ordered In₀.₅Al₀.₅SiSe₃ (P4/mbm, No. 127) | r2SCAN+rVV10 | net spin moment: 0.00 μB per atom
KCu₃Zr₂O₆ (C2/m, No. 12) | r²SCAN | bulk modulus: 119 GPa
LiCuSi₂B₁₂ (Pc, No. 7) | HSE | calculated E_g (direct): 2.69 eV
BaThAlP3 (Pnma) | HSE | calculated bandgap energy: 0.81 eV
Ba₆CdNi₂W₃O₁₈ (P3̄m1, No. 164) | r²SCAN | OER overpotential: 0.57 V | ΔG(OH* → O*): 1.80 eV | ΔG(*OH): 0.66 eV | abs(ΔG_O* − ΔG_OH* − 1.6 eV): 0.20 eV
LiMg₂Hf₂TaN₆ (Fddd, No. 70) | r²SCAN | bulk modulus: 189 GPa
Cr2VMo2O12 (Pbcn) | r²SCAN (remark: the magnetic order is undecided) | site magnetic moment (max.): 1.94 μB | J_s: 0.00 T | magnitude of the spin polarisation P at the Fermi energy: 0.00 % | lowest energy among non-FM spin configurations, referenced to FM: -4 meV per magnetic atom
Ni₂Cu₃Al₃ (Pn3̄m, No. 224) | r²SCAN | average volume per atom: 12.0 Å^3/atom
LiNb₃O₈ (lithium triniobate) (P4̄2₁m, No. 113) | HSE | calculated bandgap energy: 3.59 eV [lab value: LiNb3O8 (P21/c): band gap = 3.76 eV (powder, diffuse reflectance)]
Ta5C4N (R3m), interstitial H | r²SCAN | binding energy of an extra hydrogen atom to the host lattice: -0.58 eV | relaxation volume of one H interstitial: 2.3 Å3 | ΔM_tot of the cell on adding one H atom: 0.00 μB
NH₄AgZn₂F₆ (Pmn2₁, No. 31) | r²SCAN | average volume per atom: 9.4 Å^3/atom
CsSrPt₄Sn₄ (P4/mmm, No. 123) | r2SCAN+rVV10 | net spin moment: 0.00 μB per atom